DFT results

| Formula | Space group | Case | Functional | Cell volume per atom [Å^3/atom] | lab value |
|---|---|---|---|---|---|
| tetragonal bismuth oxysulfide | I4/mmm | - | MACE-MPA-0 (machine-learned potential) | 17.9 | - |
| rhombohedral Al₃PtRu₄Ti₂ | R3m | +3% strain applied along the [0001] axis | r²SCAN+rVV10 | 14.0 | - |
| RbYOTe | Pmm2 | -2.25% biaxial strain in the (001) plane | PET-OMat-S+D3(BJ) (machine-learned potential) | 32.5 | - |
| CdHgSTe | P4/mmm | at 3 GPa | RPBE | 24.3 | - |
| orthorhombic WVN₂ | Amm2 | - | PBEsol | 9.3 | - |
| diamond cubic tin | - | - | r2SCAN | 35.3 | volume = 34.19 Å³/atom (diffraction) |
| Co2Pd2Ni | R3m | - | PBEsol | 12.3 | - |
| monoclinic Hg₄CoNd | P2₁/m | - | PBE | 22.9 | - |
| cubic MoPbO₃ | - | - | PBEsol+U | 12.6 | - |
| Ti3Se4 | C2/m | - | PET-OMat-S (machine-learned potential) | 19.8 | - |
| monoclinic Sc₂YN₃ | C2/m | -0.75% strain applied along the [010] axis | LDA | 11.9 | - |
| orthorhombic AlY₂ScN₄ | Cmmm | - | r2SCAN | 12.7 | - |
| orthorhombic Sn₂In₃ | Fmmm | biaxial ε∥ = +1.6%, (001) plane | LDA | 25.7 | - |
| rhombohedral PbSiAs₂ | R3m | - | rev-vdW-DF2 | 30.2 | - |
| NaAgCl2 | P4/mmm | - | PET-MAD-S 1.6 (machine-learned potential) | 21.8 | - |
| tetragonal NbTiSr₂O₆ | P4/mmm | biaxial ε∥ = +2.25%, (001) plane | MACE-MPA-0 (machine-learned potential) | 13.4 | - |
| palladium | - | - | AM05 | 14.5 | volume = 14.75 Å³/atom (diffraction) |
| monoclinic Ge₄SSe₂Te | Pm | biaxial ε∥ = +1.5%, (001) plane | rVV10 | 26.3 | - |
| trigonal LiAgClBr | P3m1 | biaxial ε∥ = +3%, (101̄0) plane | PET-OMAD-S (machine-learned potential) | 25.0 | - |
| orthorhombic Ru₂Cl₅Br | Amm2 | biaxial ε∥ = -1.5%, (001) plane | PBE+D3(BJ) | 22.6 | - |
| monoclinic Ta₅WN₆ | C2/m | - | PBE | 10.8 | - |
| beta-silicon nitride | - | biaxial ε∥ = +2.25%, (112̄0) plane | PBEsol | 10.8 | unstrained Si3N4 (P63/m): volume = 10.42 Å³/atom (diffraction) |
| L12 FePd₃ | - | - | SCAN | 14.2 | - |
| A15 Nb3Sn | Pm-3n | - | r2SCAN | 18.7 | volume = 18.49 Å³/atom (diffraction) |
| monoclinic Al₃YO₆ | C2/m | biaxial ε∥ = -1.2%, (001) plane | PBE | 11.5 | - |
| cubic Cd₂Au | Fm3̄m | - | PBEsol | 22.3 | - |
| monoclinic AgV₃O₆ | P2 | - | PBE+U | 14.8 | - |
| hexagonal PbPt | P6₃/mmc | biaxial ε∥ = +1%, (101̄0) plane | LAK | 24.5 | unstrained PbPt (P63/mmc): volume = 21.49 Å³/atom (diffraction) |
| orthorhombic Ge₂Si₃ | Imm2 | - | GFN1-xTB (tight binding) | 22.9 | - |
| rhombohedral AlBiO₃ | R3m | biaxial ε∥ = -2%, (0001) plane | PBE | 11.1 | - |
| monoclinic TiZrHfN₃ | C2/m | - | r2SCAN | 11.1 | - |
| hexagonal Al₂Ru₃Y | P6/mmm | - | MACE-MPA-0 (machine-learned potential) | 16.8 | - |